CoAg2Cu [R3m], [0001] axis strained uniaxially by -3% by GGA-PBE => atomic volume 14.6 A^3/atom
fcc Ca, at a pressure of 2 GPa by MEAM (force field) => atomic volume 39.8 A^3/atom; vs experiment: Ca (Fm-3m) at ambient pressure: volume = 43.34 Å³/atom (diffraction)
ZnO [P63mc] by SevenNet-l3i5 (machine-learned potential) => atomic volume 12.4 A^3/atom
Mg2CeLa [Fm-3m], ε_biax = +1% in the (001) plane by PET-OMat-S (machine-learned potential) => atomic volume 30.0 A^3/atom
ZrTa3Nb4N8 [P3m1] by PET-MAD-S 1.6 (machine-learned potential) => atomic volume 10.8 A^3/atom
cubic Cs3Sb [Fm-3m] by LDA => atomic volume 42.9 A^3/atom
ZnAg6Cl8 [Fm-3m] by PET-OMat-S (machine-learned potential) => atomic volume 23.1 A^3/atom
Ga2AlAs3 [Imm2] by GGA-PBE => atomic volume 23.7 A^3/atom
WSi [P-6m2] by rSCAN => atomic volume 14.9 A^3/atom
CuIn4GaS8 [F-43m], ε_biax = +1% in the (111) plane by LDA => atomic volume 20.7 A^3/atom
zinc blende CdS by GGA-PBEsol => atomic volume 24.8 A^3/atom; vs experiment: volume = 24.81 Å³/atom (diffraction)
TiO2 [P42/nmc] by BLYP => atomic volume 10.7 A^3/atom; vs experiment: TiO2 (P42/mnm): volume = 10.39 Å³/atom (diffraction)